Calculated properties

Formula  Space group  Case  Functional  Remark  Volume [Å³ per atom]  measured
TiO2(B)  C2/m  +0.75% uniaxial strain along [010]  GFN1-xTB (tight binding)  -  10.6  unstrained TiO2 (P42/mnm): volume = 10.41 Å³/atom (diffraction)
Mo6Ti  Fmmm, no. 69  -1.6% (010) biaxial strain  EAM (force field)  -  15.6  -
ThAsTe  P4/nmm, no. 129  -  PET-OMat-S (machine-learned potential)  -  27.6  -
MnFe3  R-3m  -1% biaxial strain in the (11-20) plane  PET-OMat-S (machine-learned potential)  -  11.0  -
ZnGa  P-6m2, no. 187  -  PBE  doubtful: it relaxed to a cell whose proportions differ from the given one's by over 8%  17.3  -
orthorhombic MgGeN2  Pna21  -  PBE+D3  -  12.2  -
Al2GaIn2P5  Cm, no. 8  -1% (001) biaxial strain  GFN1-xTB (tight binding)  -  23.1  -
orthorhombic barium metagermanate  -  -  MACE-MPA-0 (machine-learned potential)  -  17.8  -
ZnCdMgO3  P3m1, no. 156  +4.5% axial strain in the [0001] direction  PBE+D3  -  13.8  -
Cd3Hg5S8  P3m1  -  Stillinger-Weber (force field)  -  25.0  -
InGaPAs  R3m  +1.5% biaxial strain in the (0001) plane  PBE  -  25.7  -
WBaP2O8  C2/m, no. 12  -  PBEsol  -  14.3  -
Ge6S5Se  C2/m, no. 12  -  PBE  -  20.4  -
Zr2Pb4Sb2O13  Imm2, no. 44  -  r2SCAN  -  14.6  -
WC-type niobium mononitride  -  -3% (0001) biaxial strain  RPBE  -  10.6  unstrained NbN (P-6m2): volume = 10.44 Å³/atom (diffraction)
stannic oxide (SnO2)  P3_221, no. 154  -  RPBE+D3  -  17.4  SnO2 (P42/mnm): volume = 11.91 Å³/atom (diffraction)